DFT results

Sr3S2Te [P-3m1] by r2SCAN => effective mass of electrons 0.40 m₀
CoSi (cobalt monosilicide) [Pnma, #62], [010] axis strained uniaxially by +1% by r2SCAN => DOS within ~0.2 eV of E$_F$ 0.497 states/eV per atom
SrLaAu$_2$Sb$_2$ [P$\bar{3}$m1, #164] by PET-MAD-S 1.6 (machine-learned potential) => G$_H$ 25.70 GPa, VRH Young's modulus 66.66 GPa, elastic stiffness coefficient c$_{11}$ 108.5 GPa, elastic stiffness coefficient c$_{12}$ 55.83 GPa, elastic stiffness coefficient c$_{13}$ 33.27 GPa, elastic stiffness coefficient c$_{33}$ 61.72 GPa
Sr$_3$SnO$_4$ [Amm2, #38] by LDA => lowest zone-center optical phonon frequency (negative if imaginary) -196.5 cm^-1
Al$_2$PSb [R3m, #160], under 2 GPa pressure by LDA => cell volume per atom 23.6 Å³/atom
hexagonal cadmium(II) selenide, [11$\bar{2}$0] axis strained uniaxially by -1.5% by PET-MAD-S 1.6 (machine-learned potential) => cell volume per atom 28.7 Å³/atom; vs experimental value: unstrained CdSe (P63mc): volume = 28.05 Å³/atom (diffraction)
Li2PbGeTe4 [I-42m] by PBEsol (remark: without LO-TO splitting) => ω$_{max}$(Γ) 346 cm^-1
In$_4$As$_3$P [Cm, #8] by HSE06 => cell volume per atom 27.8 Å³/atom